DFT results

compound & space group & case & functional & remark & result & experiment \\
\hline
LaRuSi3 & I4mm & - & GGA-PBE & - & volume 18.3 A^3/atom & - \\
rhombohedral Si$_{5}$Sn$_{3}$ & R3m & arsenic-on-silicon substitution ($\mathrm{As_{Si}}$) (site 4 of 5), under +1.6% of biaxial strain in the (0001) plane, 1 in 20 & GGA-PBEsol & doubtful: it includes the strain energy of another functional's geometry & ΔE$_{sub}$ 0.16 eV & - \\
YAl2N3 & P-3m1 & (10-10) surface, 10.8 Å film & GGA-PBEsol & - & electron work function 3.88 eV & - \\
Al8As7Sb & C2 & Sn substituting for Al (site 2 of 4), 1 in 16 & r²SCAN & - & calculated max. energy gap near E$_{F}$ 1.435 eV; calculated energy gap between occupied and unoccupied states 0.000 eV & - \\
orthorhombic NbP$_{2}$Ta & Pmm2 & - & rev-vdW-DF2 & - & calculated band gap E$_{g}$ 0.00 eV & - \\
hcp lanthanum metal & P6$_{3}$/mmc & (0001) facet, 12.1 Å film & r2SCAN+D3(BJ) & doubtful: the average over energy may be far from the value at the Fermi level itself, and can even change the other way & DOS within ~0.2 eV of E$_{F}$ 1.849 states/eV per atom & - \\
monoclinic C$_{5}$GeSi$_{4}$Sn$_{2}$ & Cm & antimony-on-silicon substitution ($\mathrm{Sb_{Si}}$) (site 1 of 4), 1 in 12 & r²SCAN & - & a-axis lattice constant 12.68 angstrom; unit cell dimension b 3.411 angstrom; c 8.104 angstrom; average bond length at the dopant site (3 nearest neighbors) 2.182 angstrom; lattice volume change on a per-atom basis 2.817 % & - \\
tetragonal lanthanum orthoniobate & I4$_{1}$/a & (001) facet, 5.9 Å film & GGA-PBE & - & electron affinity χ 2.62 eV & - \\
antifluorite dilithium telluride & Fm$\bar{3}$m & (111) facet, 14.9 Å film & HSE06@PBE & - & electron affinity χ 1.54 eV & - \\
orthorhombic BrCs$_{3}$I$_{2}$ & Cmmm & (100) facet, 6.3 Å film & PBE0@PBE & - & calculated smallest valence-to-conduction band gap at the same k-point 5.036 eV & - \\
B2 nickel monoaluminide & - & - & r²SCAN & - & formation energy -0.68 eV atom⁻¹ & formation enthalpy -133 kJ/mol (give or take 0.018, at room temperature, by solution calorimetry) \\
rhombohedral CoNiSi$_{4}$ & R$\bar{3}$m & - & PW91 & - & DOS within ~0.4 eV of E$_{F}$ 0.219 states/eV per atom & - \\